Calculated properties

r2SCAN+U predicts that MnFeF6 [P2/c] has a maximum spin polarization of the current over all directions of 0.0 %, a maximum altermagnetic spin splitting of 0.00 eV, an average altermagnetic spin splitting of 0.000 eV and an energy of the lowest non-altermagnetic order relative to the lowest altermagnetic order of -15.9 meV per magnetic atom.
r2SCAN+rVV10 predicts that Na2PbCl6 [P21/c, No. 14] has a volumetric mass density of 3.46 g/cm3, a decomposition energy (negative if stable) of 19 meV per atom and a cohesion energy of 2.94 eV atom⁻¹.
DFT (r2SCAN) gives Ni2Ga [P63/mmc, No. 194] (spin-paired calculation) a volumetric mass density of 9.05 g/cm3, a cohesion energy of 4.35 eV atom⁻¹ and a density of states at the Fermi level of 0.387 per eV per atom.
DFT (PBE) predicts that Y3Sb [Pm-3m, No. 221] has an average volume per atom of 27.7 Å³/atom.
r2SCAN+rVV10 predicts that BaZrF6 [P63/m, No. 176] has a formation enthalpy of -4.10 eV atom⁻¹.
r2SCAN+rVV10 predicts that Tl5Cu3Br9 [Cm] has an average volume per atom of 29.2 Å³/atom.
DFT (r2SCAN) gives KTlCr2Se4 [P2/m, No. 10] a calculated band gap of 0.27 eV.
DFT (r2SCAN) gives Li2Mn2GaTe5 [C2, No. 5] a formation enthalpy of -0.65 eV atom⁻¹.
r2SCAN+D4 gives TeBr4 [I-43m, No. 217] a net magnetization of 0.00 μ_B/atom.
r2SCAN+U+rVV10 gives NiFeO2 [C2/m] a net magnetization of 0.00 μ_B/atom.
PBEsol, harmonic gives NaLiBa2F6 [Fm-3m] a lowest Γ-point optical phonon frequency (PBEsol, negative if imaginary) of -105 cm^-1, a highest Γ-point phonon frequency without LO-TO splitting (PBEsol) of 451 cm^-1, a lowest cell-doubling zone-boundary phonon frequency from PBEsol (imaginary frequencies given as negative) of -87 cm^-1, a most negative phonon frequency (PBEsol, 0 if no imaginary modes) of -105 cm^-1, an ω_max (PBEsol phonons) of 507 cm^-1 and an octahedral tilt mode frequency (PBEsol, negative if imaginary) of -105 cm^-1.
r2SCAN+U+V predicts that LuFe2O4 [Pm, No. 6] has an average U value from linear response theory with r²SCAN of 5.84 eV and a mean linear-response V (metal–ligand, r2SCAN) of 0.71 eV.
DFT (r2SCAN) gives WC-type MoC a net magnetization of 0.00 μ_B/atom.
DFT (PBE) gives Cs3NbSe4 [I-43m, No. 217] a net magnetization of 0.00 μ_B/atom.
r2SCAN+U+rVV10 gives MoOCl3 [P-421m, No. 113] a calculated band gap of 1.47 eV.
r2SCAN+rVV10 predicts that CsScCl3 [P63/mmc] has an average volume per atom of 27.6 Å³/atom.
r2SCAN+D4 predicts that TaSbO4 [C2/c, No. 15] has a formation enthalpy of -2.46 eV atom⁻¹.
r2SCAN+U predicts that TlBa2MnO5 [Ima2] has a net magnetization of 0.00 μ_B/atom.
hybrid DFT (HSE06) predicts that Li2Ba2TeO6 [R-3m, No. 166] has a net magnetization of 0.00 μ_B/atom.
DFT (r2SCAN) gives Rb2CuAuSe4 [P42/mnm] a formation enthalpy of -0.69 eV atom⁻¹.
DFT (r2SCAN) gives V4NiZnB4 [Pmm2] a net magnetization of 0.00 μ_B/atom.
hybrid DFT (HSE06) predicts that Tl4GeS4 [Cc, No. 9] has a calculated band gap of 2.44 eV. Experimentally, Tl4GeS4 (phase not stated) has a band gap of 2.1 eV.
DFT (PBE) predicts that Rb2CaH4 [I4/mmm, No. 139] has a volumetric mass density of 2.36 g/cm3, a decomposition energy (negative if stable) of 9 meV per atom and a cohesion energy of 2.11 eV atom⁻¹.
DFT (r2SCAN) gives WTc3N4Cl8 [C2, No. 5] a formation enthalpy of -0.59 eV atom⁻¹.
DFT (r2SCAN) gives Cs2ZrO3 [Cmcm, No. 63] a volumetric mass density of 5.15 g/cm3, a decomposition energy (negative if stable) of -70 meV per atom and a cohesion energy of 5.26 eV atom⁻¹. In experiments on it, the density is 5.2 g/cm³ (orthorhombic, theoretical (X-ray) density).
DFT (r2SCAN) gives ThO2 [P4/nmm, No. 129] an average volume per atom of 14.0 Å³/atom. Measurements on ThO2 (Fm-3m) find a volume of 14.63 Å³/atom (diffraction).
DFT (r2SCAN) gives Gd2MgHg [Fm-3m] a maximum local magnetic moment of 7.39 Bohr magnetons, a μ_0M_s of 1.72 T, a Fermi-level spin polarization magnitude of 2 % and a ferromagnetic stabilization energy relative to the lowest competing magnetic order of 15 meV per magnetic atom.
DFT (r2SCAN) predicts that RbLi5Sb2 [R-3m, No. 166] has an average volume per atom of 23.2 Å³/atom.
DFT (r2SCAN) gives LiAuCl2 [P2/c, No. 13] a net magnetization of 0.00 μ_B/atom.
DFT (r2SCAN) predicts that MgNb2H6 [R-3m, No. 166] has a net magnetization of 0.00 μ_B/atom.
r2SCAN+rVV10 gives CuFe2O2Cl4 [P42/m, No. 84] a maximum local magnetic moment of 3.60 Bohr magnetons, a μ_0M_s of 0.00 T and a ferromagnetic stabilization energy relative to the lowest competing magnetic order of -194 meV per magnetic atom.
hybrid DFT (HSE06) gives monoclinic Na3ScF6 a net magnetization of 0.00 μ_B/atom.